| Compound | Symmetry | experimental value | Theory | Remark | Cell volume per atom [Å³/atom] |
|---|---|---|---|---|---|
| alpha-Sr2CrO4 | I4/mmm | Sr2CrO4 (Pna21): volume 14.80 Å³/atom (diffraction) | r2SCAN | - | 12.9 |
| Ba<sub>3</sub>LaS<sub>4</sub> | No. 13 | - | PBEsol | - | 29.4 |
| CoMnS<sub>3</sub> | No. 11 | - | r2SCAN | doubtful | 16.3 |
| Sc<sub>4</sub>BiTe<sub>2</sub>S | No. 47 | - | r2SCAN | - | 24.0 |
| Ba2IrRh3Ga10 | Cm | - | MACE-MPA-0 (machine-learned potential) | - | 20.4 |
| ZrTiS<sub>2</sub>Se<sub>2</sub> | No. 10 | - | rev-vdW-DF2 | - | 22.0 |
| Ta<sub>3</sub>Mo | No. 74 | - | PBEsol | - | 17.0 |
| RuBiAs | No. 14 | - | r2SCAN | - | 21.2 |
| V<sub>8</sub>CrW<sub>3</sub> | No. 12 | - | HSE06 | - | 13.6 |
| Mg3ZrCu4 | R-3m | - | PBEsol | - | 15.5 |
| triiron silicide | No. 194 | Fe3Si (Fm-3m): volume 11.34 Å³/atom (diffraction) | PBEsol | - | 10.6 |
| Fe<sub>6</sub>IrSn | No. 12 | - | r2SCAN | - | 13.3 |
| CdZn<sub>3</sub>STe<sub>3</sub> | No. 38 | - | PBEsol | - | 27.1 |
| SnPt<sub>2</sub>SSe<sub>5</sub> | No. 8 | - | rVV10 | - | 23.2 |
| Sr3PbTe4 | P4/mmm | - | HSE06 | - | 36.8 |
| La<sub>2</sub>Rh<sub>2</sub>Ga | No. 64 | - | PET-OMat-S (machine-learned potential) | - | 22.4 |
| GeSiC<sub>3</sub> | No. 44 | - | PET-MAD-S 1.6 (machine-learned potential) | - | 10.0 |
| BaCdPBr | No. 160 | - | PET-MAD-S 1.6+D3(BJ) (machine-learned potential) | - | 29.9 |
| ZrTaC<sub>2</sub> | No. 129 | - | PET-MAD-S 1.6 (machine-learned potential) | - | 12.1 |
| CaZn<sub>3</sub>Ge<sub>2</sub> | No. 12 | - | r2SCAN | - | 18.6 |
| NbPt3 | Pmmn | NbPt3 (P21/m): volume 15.35 Å³/atom (diffraction) | PET-OMat-S (machine-learned potential) | - | 16.0 |
| Tl<sub>4</sub>Cr<sub>2</sub>F<sub>2</sub>ICl<sub>5</sub> | No. 12 | - | PBEsol | - | 24.9 |
| SnGeS<sub>2</sub>Se<sub>2</sub> | No. 11 | - | r2SCAN+rVV10 | - | 23.0 |
| HfRu<sub>6</sub>Zn | No. 187 | - | r2SCAN+rVV10 | - | 14.2 |